Calculated properties

Calculations on Ga<sub>2</sub>Al<sub>3</sub>P<sub>3</sub>Sb<sub>2</sub> [R3m, #160] with B3LYP yield a calculated E<sub>gap</sub> of 0.91 eV.
With GW (G0W0@r²SCAN), we obtain for Sr<sub>2</sub>AgO<sub>2</sub>I [R-3m, #166] a calculated E<sub>gap</sub> of 4.33 eV.
With HISS, we obtain for K2S2O5 [P21/m] a calculated E<sub>gap</sub> of 5.33 eV.
With optB88-vdW, we obtain for FeCo<sub>2</sub>Ni<sub>5</sub> intermetallic [P2/m, #10] a calculated E<sub>gap</sub> of 0.00 eV.
Calculations on PbAlBHfSe<sub>6</sub> [R3, #146] with LDA yield a calculated E<sub>gap</sub> of 1.09 eV.
With r2SCAN, we obtain for InNbO4 [P2/c] a calculated E<sub>gap</sub> of 3.77 eV.
With LDA, we obtain for BiSbSTe2 [Cm] (+1% uniaxial strain along [010]) a calculated E<sub>gap</sub> of 0.36 eV.
Calculations on chalcopyrite ZnSnP2 [I-42d] (+2.4% biaxial strain in the (100) plane) with GLLB-SC yield a calculated E<sub>gap</sub> of 1.23 eV. Experimentally, unstrained ZnSnP2 (chalcopyrite, I-42d) has a band gap of 1.6 eV (direct, approximate value).
Calculations on chalcopyrite CuAlTe<sub>2</sub> (-2.4% equibiaxial strain in (001)) with HSE06 yield a calculated E<sub>gap</sub> of 2.27 eV. When unstrained CuAlTe2 (I-42d) is measured, the band gap is 2.06 eV.
With r2SCAN, we obtain for Ti<sub>3</sub>Mo<sub>2</sub> intermetallic [I4/mmm, #139] a calculated E<sub>gap</sub> of 0.00 eV.
With MS2, we obtain for Ru<sub>3</sub>Ir intermetallic [Pmm2, #25] a calculated E<sub>gap</sub> of 0.00 eV.
Calculations on Mg<sub>6</sub>AuGa intermetallic [I4/mmm, #139] with HSE06 yield a calculated E<sub>gap</sub> of 0.00 eV.
With HSE06, we obtain for CsBe4As3 [P4/mmm] a calculated E<sub>gap</sub> of 1.16 eV.
With evGW0@PBEsol, we obtain for Rb<sub>2</sub>NaLiZn<sub>2</sub>Se<sub>4</sub> [C222, #21] a calculated E<sub>gap</sub> of 2.90 eV.
Calculations on Rb2BiSbO4 [C2] (-3% uniaxial strain along [100]) with HSE06 yield a calculated E<sub>gap</sub> of 3.05 eV.
Calculations on BaLaCuO<sub>4</sub> (barium lanthanum copper oxide) [I4mm, #107] (+2% equibiaxial strain in (001)) with HSE06 (remark: doubtful: it relaxed to a cell whose proportions differ from the given one's by over 8%) yield a calculated E<sub>gap</sub> of 0.00 eV.
With HSE06, we obtain for HgCd<sub>3</sub>S<sub>2</sub>Te<sub>2</sub> [P3m1, #156] (using the HgZn<sub>3</sub>S<sub>2</sub>Te<sub>2</sub> cell parameters) a calculated E<sub>gap</sub> of 0.62 eV.
Calculations on CaMgSeS [Amm2, #38] (-1.2% [010] uniaxial strain) with r²SCANh yield a calculated E<sub>gap</sub> of 3.83 eV.
With HSE06+D3, we obtain for Si<sub>2</sub>STe<sub>2</sub>Se [Cm, #8] a calculated E<sub>gap</sub> of 2.08 eV.
With TASK, we obtain for LiCaP [P-62m] a calculated E<sub>gap</sub> of 2.40 eV.
With r2SCAN, we obtain for WCu4Al3 [I4/mmm] a calculated E<sub>gap</sub> of 0.00 eV.
With HSE06, we obtain for ScZrNiZn intermetallic [P4mm, #99] a calculated E<sub>gap</sub> of 0.00 eV.
With r2SCAN, we obtain for Li<sub>2</sub>ZnSiS<sub>4</sub> [I-4, #82] a calculated E<sub>gap</sub> of 3.80 eV. Experiment gives Li2ZnSiS4 (orthorhombic) a band gap of 3.9 eV.
With GW (G0W0@r²SCAN), we obtain for HgGaBr<sub>4</sub> (mercury gallium bromide) [P-1, #2] (at 6 GPa) a calculated E<sub>gap</sub> of 3.96 eV.
With r²SCAN-L, we obtain for TiTa<sub>5</sub>C<sub>6</sub> (titanium tantalum carbide) [P-3m1, #164] a calculated E<sub>gap</sub> of 0.00 eV.
With HSEsol, we obtain for WOCl<sub>4</sub> [I4, #79] (-1% equibiaxial strain in (001)) a calculated E<sub>gap</sub> of 2.85 eV.
With evGW0@r²SCAN, we obtain for NaLiZnSe2 [Cm] a calculated E<sub>gap</sub> of 3.02 eV.
With HSE12+SOC, we obtain for Nb<sub>4</sub>N<sub>2</sub>SnS [P-6m2, #187] (using the Nb<sub>4</sub>B<sub>2</sub>SnS cell parameters) a calculated E<sub>gap</sub> of 0.00 eV.
With LDA, we obtain for Mg<sub>6</sub>Hf<sub>2</sub>ZrIn<sub>3</sub> intermetallic [C2/m, #12] (at 2 GPa) a calculated E<sub>gap</sub> of 0.00 eV.
Calculations on Cs<sub>2</sub>LuAgBr<sub>6</sub> (cesium lutetium silver bromide) [Fm-3m, #225] with revPBE0 yield a calculated E<sub>gap</sub> of 5.04 eV.
With r²SCAN+D3(BJ)-ATM, we obtain for CaGe<sub>4</sub>O<sub>9</sub> [C2, #5] (-1% equibiaxial strain in (010)) a calculated E<sub>gap</sub> of 4.06 eV.
Calculations on Gd<sub>3</sub>Pd<sub>2</sub>Rh<sub>4</sub>In<sub>3</sub> intermetallic [Imm2, #44] with HISS yield a calculated E<sub>gap</sub> of 0.00 eV.